Simulation summary

[AM05] rhombohedral AuPt in No. 166: formation enthalpy = 0.03 eV atom⁻¹
[HSE06] tetragonal GaNa₂BO₄ in No. 82: formation enthalpy = -2.12 eV atom⁻¹
[PBEsol] monoclinic PdCaSi in No. 14: formation enthalpy = -0.82 eV atom⁻¹
[SevenNet-0 (machine-learned potential)] orthorhombic Cd₇ZnSeTe₇ in No. 25: formation enthalpy = -0.49 eV atom⁻¹
[LDA] monoclinic titanium(IV) sulfide in No. 12 (remark: doubtful: it includes the strain energy of another functional's geometry): formation enthalpy = -1.27 eV atom⁻¹; vs experiment: TiS2 (P-3m1): formation enthalpy = -407 kJ/mol (powder, thermochemical tables of Kubaschewski et al.)
[r2SCAN] monoclinic In₂Ti₅ in No. 12: formation enthalpy = -0.18 eV atom⁻¹
[r2SCAN] tetragonal RuSrBa₂O₆ in No. 87: formation enthalpy = -2.39 eV atom⁻¹
[r2SCAN] rhombohedral ordered Sr₀.₈Ca₀.₂Te in No. 166: formation enthalpy = -2.01 eV atom⁻¹
[LDA] Nb2RuIrO8 in Imm2: formation enthalpy = -2.33 eV atom⁻¹
[LDA] tetragonal ordered PbSe₀.₅S₀.₅ in No. 123: formation enthalpy = -0.55 eV atom⁻¹
[SevenNet-l3i5 (machine-learned potential)] tetragonal In₅Ni₄Fe in No. 123: formation enthalpy = -0.02 eV atom⁻¹
[rev-vdW-DF2] Rh2CoAl4 in P4/mmm: formation enthalpy = -0.77 eV atom⁻¹
[r²SCAN+rVV10] monoclinic Al₂Cu₆CoRh₃ in No. 8 (remark: doubtful: it includes the strain energy of another functional's geometry): formation enthalpy = -0.25 eV atom⁻¹
[r²SCAN+rVV10] rhombohedral ZnPd₂RuSc₄ in No. 166: formation enthalpy = -0.74 eV atom⁻¹
[PBEsol] trigonal Cu₂Ni₃Pt in No. 164: formation enthalpy = -0.04 eV atom⁻¹
[vdW-DF-cx] trigonal NiMnCl₆ in No. 162: formation enthalpy = -1.11 eV atom⁻¹
[LDA] SnIn4Se7 in P-3m1: formation enthalpy = -0.48 eV atom⁻¹
[PET-MAD-S 1.6 (machine-learned potential)] hexagonal Bi₂ZnNb₆ in No. 189: formation enthalpy = 0.09 eV atom⁻¹
[r²SCAN+rVV10] Ta2W2Ir in I4/mmm (remark: doubtful: it includes the strain energy of another functional's geometry): formation enthalpy = -0.24 eV atom⁻¹
[AM05] monoclinic HfAlLaO₅ in No. 15 (remark: doubtful: it includes the strain energy of another functional's geometry): formation enthalpy = -3.21 eV atom⁻¹
[HSE06] tetragonal NiIrFe₄Ge₂ in No. 115 (remark: doubtful: it includes the strain energy of another functional's geometry): formation enthalpy = -0.16 eV atom⁻¹
[PET-OMAD-S (machine-learned potential)] tetragonal Ag₂Au₄Y in No. 139: formation enthalpy = -0.37 eV atom⁻¹
[rMS-RPBEl] monoclinic CrTa₂Te₆ in No. 12 (remark: doubtful: it includes the strain energy of another functional's geometry): formation enthalpy = -0.28 eV atom⁻¹
[PET-OMat-S (machine-learned potential)] orthorhombic SiCoGe in No. 62: formation enthalpy = -0.11 eV atom⁻¹
[PBEsol] WTi2O6 in P-31m: formation enthalpy = -2.69 eV atom⁻¹
[HSE06] SnMoS2Se2 in P-3m1 (remark: doubtful: it includes the strain energy of another functional's geometry): formation enthalpy = -0.34 eV atom⁻¹
[HSE06] tetragonal IrCo₇ in No. 123 (remark: doubtful: it includes the strain energy of another functional's geometry): formation enthalpy = -0.14 eV atom⁻¹
[PBEsol] trigonal Al₄In₂P₃Sb₃ in No. 156: formation enthalpy = -0.20 eV atom⁻¹
[HSE06] tetragonal Ni₃PdFeRe₃ in No. 99 (remark: doubtful): formation enthalpy = 0.06 eV atom⁻¹
[r2SCAN] C6H28N6S6Pb2 in P-1 (remark: doubtful: the cell isn't fully relaxed): formation enthalpy = -0.25 eV atom⁻¹
[HSE06] triclinic GaMgBSe₂STe in No. 1: formation enthalpy = -0.64 eV atom⁻¹
[TPSS] tetragonal SnNb₂ in No. 139 (remark: doubtful: it includes the strain energy of another functional's geometry): formation enthalpy = -0.21 eV atom⁻¹